Simulation summary

When Mg4ZnO5 in I4/m is calculated with r2SCAN+rVV10, the magnetic moment is 0.00 μB per atom.
We ran Meep, on r2SCAN on ordered W<sub>0.5</sub>Mo<sub>0.5</sub> in Fd-3m, #227 and found that its contrast of the mask's dense lines is 90.1 % and its mask's difference in best focus between two pitches is 12.5 nm.
We ran r2SCAN meta-GGA on Cr<sub>8</sub>Re intermetallic in I4/mmm, #139 and found that its ratio of the second-greatest to the greatest of the three principal plasma energies is 0.42, its share of sunlight that a flat surface absorbs is 46 %, its transmittance of daylight through a film 10 nm thick is 11 %, its plasmonic quality −ε1/ε2 at 250 nm is 0.90, its reflectance at 250 nm is 69 % and its contrast of the reflectance between polarisations at 250 nm is 0 points.
We ran r2SCAN+rVV10 on HfAsH in P-6m2, #187 and found that its density is 10.54 g/cm³, its energy above competing phases is -225 meV/atom and its cohesive energy is 5.04 eV/atom.
When Rb<sub>6</sub>Si<sub>10</sub>O<sub>23</sub> in Amm2, #38 is calculated with at 0 K, r2SCAN, the largest clamped Pockels coefficient r is 1.65 pm/V, the largest clamped n³r over the permittivity along the field is 0.95 pm/V and the clamped n³r in the best direction is 6.03 pm/V.
We ran r2SCAN meta-GGA on Zn<sub>2</sub>GeSiAs<sub>4</sub> in I-4, #82 and found that its lattice thermal conductivity in its best direction at 300 K by the Boltzmann equation in r2SCAN is 19.43 W/(m K).
When Th<sub>2</sub>Cu<sub>7</sub>Ga<sub>3</sub> intermetallic in P2/m, #10 is calculated with r2SCAN meta-GGA, the phonon-limited resistivity at 300 K is 25.7 μΩ cm.
We ran r2SCAN+rVV10, from the Fermi surface on Ag2Br3 in R-3c and found that its mean plasma frequency is 2.11 eV.
We ran r2SCAN meta-GGA on the (11-20) surface plane of Ta<sub>2</sub>Ni<sub>3</sub>Ga intermetallic in P6<sub>3</sub>/mmc, #194 and found that its work function is 4.61 eV.
When the (131) surface of Hf2CuGe4 in Cmcm is calculated with r2SCAN+rVV10, the work function is 4.44 eV.
When Rb<sub>3</sub>SbO<sub>3</sub> in P2<sub>1</sub>3, #198 is calculated with r2SCAN+rVV10, the magnetic moment is 0.00 μB per atom.
We ran r2SCAN meta-GGA on the (116) surface plane of zirconium aluminum germanide (Zr<sub>4</sub>AlGe<sub>7</sub>) in I-4m2, #119 and found that its work function is 4.17 eV.
When BaPd<sub>2</sub>Cd intermetallic in Pmmn, #59 is calculated with r2SCAN+rVV10, the density is 7.71 g/cm³, the energy above competing phases is 56 meV/atom, the cohesive energy is 3.64 eV/atom and the states at Fermi level is 0.37 per eV per atom.
When the (10-1) surface plane of La<sub>4</sub>Co<sub>2</sub>Sn<sub>5</sub> intermetallic in C2/m, #12 is calculated with r2SCAN meta-GGA, the work function is 3.05 eV.
When Bi<sub>2</sub>YO<sub>4</sub>I in P4/mmm, #123 is calculated with r2SCAN+rVV10, the magnetic moment is 0.00 μB per atom.
Measurements on AgAlO2 (R-3m) find a band gap of 3.2 eV (3-layer polytype, powder, diffuse reflectance). When 3R-silver aluminum oxide is calculated with an optimally tuned hybrid with spin-orbit coupling, the theoretical band gap is 3.50 eV.
We ran HSE06 hybrid DFT on samarium bismuth telluride (SmBiTe<sub>3</sub>) in R3m, #160 (remark: 4f levels left out) and found that its theoretical band gap is 1.45 eV.
We ran r2SCAN meta-GGA on bismuth niobium oxide (Bi<sub>24</sub>Nb<sub>2</sub>O<sub>41</sub>) in P222, #16 and found that its largest coupling of a longitudinal thickness vibration is 0.6 %, its largest longitudinal piezoelectric strain coefficient is 11.3 pC/N, its largest longitudinal piezoelectric stress coefficient is 0.49 C/m², its largest transverse coefficient e31,f of a clamped film is 1.44 C/m², its largest longitudinal piezoelectric voltage coefficient is 23.1 mV m/N and its largest harvesting figure e31,f²/ε is 3.2 GPa.
We ran r2SCAN meta-GGA on the (20-21) surface plane of niobium iron boride (NbFeB) in P-62m, #189 and found that its surface energy is 3.16 J/m².
We ran Meep, on r2SCAN on Tb<sub>5</sub>Mg<sub>24</sub> intermetallic in I-43m, #217 and found that its wire-grid extinction ratio at 193 nm is -0.1 dB and its wire-grid transmittance at 193 nm is 24 %.
We ran r2SCAN meta-GGA on NdCdGa intermetallic in P-62m, #189 and found that its volume is 23.6 Å³ per atom.
When cadmium metatantalate in Pbcn, #60 is calculated with HSE06 hybrid DFT, the lattice thermal conductivity along a at 300 K by the Boltzmann equation in HSE06 is 3.73 W/(m K), the lattice thermal conductivity along b at 300 K by the Boltzmann equation in HSE06 is 3.07 W/(m K), the lattice thermal conductivity along c at 300 K by the Boltzmann equation in HSE06 is 4.51 W/(m K), the free path beyond which half of the heat is carried at 300 K by the Boltzmann equation in HSE06 is 33.9 nm, the mean lattice thermal conductivity with one isotope of each element at 300 K by the Boltzmann equation in HSE06 is 3.81 W/(m K) and the share of the heat-carrying phonons' scattering that is by four-phonon collisions at 300 K by the Boltzmann equation in HSE06 is 7.2 %.
We ran r2SCAN meta-GGA on hafnium selenide (HfSe) in P-6m2, #187 and found that its formation energy is -1.33 eV per atom.
When RbBi2 in Fd-3m is calculated with G0W0@r2SCAN, the narrowing of the bands at the Fermi level by G0W0 from r2SCAN is 2 %, the occupied bandwidth by G0W0 from r2SCAN is 5.19 eV and the quasiparticle weight Z at the Fermi level by G0W0 from r2SCAN is 0.721.